{"compound": "hexagonal KAl₄O₆I", "space_group": "P6/mmm", "method": "HSEsol", "calculated E_g (direct) [eV]": 2.801}
{"compound": "TiReS4", "space_group": "P-6m2", "method": "rev-vdW-DF2", "density [g/cm³]": 5.503, "mean distance to the closest neighbouring atom [Å]": 2.415, "lattice parameter a [Å]": 3.280, "lattice constant c [Å]": 11.73, "average nearest-neighbor distance at the 6-coordinate Ti site [Å]": 2.425}
{"compound": "wurtzite indium phosphide", "system": "(0001)-plane biaxial strain: -2%", "method": "Vashishta (force field)", "mean atomic volume [Å^3/atom]": 25.2, "expt.": "unstrained InP (F-43m): volume 25.27 Å³/atom (diffraction)"}
{"compound": "hexagonal GeSiC₂", "space_group": "P-6m2", "system": "[0001] axis strained uniaxially by +1%", "method": "PBEsol+D3(BJ)-ATM", "total (electronic + ionic) dielectric constant": 18.9}